hybrid DFT (HSE06) gives Ag2GeTe3 (Cc) a theoretical direct band gap of 1.37 eV and a theoretical SOC-corrected band gap of 1.00 eV. Measurements on Ag2GeTe3 (phase not stated) find a band gap of 0.25 eV (thermal gap, transport).

hybrid DFT (HSE06) gives calcium thioaluminate (CaAl2S4) (I422) a theoretical direct band gap of 4.80 eV. Experiment gives CaAl2S4 (Fddd) a band gap of 4.63 eV (single crystal, 300 K, optical energy gap).